DFT results

crystal, space group, system, theory, volume [Å³ per atom], experiment
rock-salt magnesium selenide, Fm-3m, -, PBEsol, 20.2, -
CsRb2Br3, P-3m1, -, HSE06, 44.7, -
α-titanium, P6_3/mmc, +1.2% (10-10) biaxial strain, PBEsol, 17.0, unstrained Ti (P63/mmc): volume = 17.66 Å³/atom (diffraction)
KICl2 (potassium dichloroiodate), P6_3/mmc, -, SCAN+rVV10, 39.9, KICl2 (P21/c): volume = 33.47 Å³/atom (diffraction)
PbHfO3 (lead hafnate), C2/m, -, PBEsol, 15.0, PbHfO3 (Pbam): volume = 14.12 Å³/atom (diffraction)
RuIr3, Pmmm, -, LDA, 13.6, -
GeZr2S3Se3, P3m1, +1.5% (10-10) biaxial strain, r2SCAN+rVV10, 23.7, -
Ca3Zn2Ga, P4/mmm, +0.5% (100) biaxial strain, r²SCAN, 24.5, -
LuCuO2, R-3m, -, r2SCAN+rVV10, 14.3, -
ZrNi4Sn, F-43m, -, MS-B86bl, 13.5, -
InAl3AsSb3, R3m, -, mBEEF, 28.9, -
HgGeSe, Pmn21, -, LDA, 23.4, -
Mn2FeNi, Pmm2, -, PBEsol, 10.1, -
kesterite-type copper zinc germanium sulfide, -, -, rev-vdW-DF2, 19.1, -
NaCuGaBO4, I-4, -, MS1, 10.1, -
Hf2TaC2N, I4mm, -, PET-OMAD-S (machine-learned potential), 11.5, -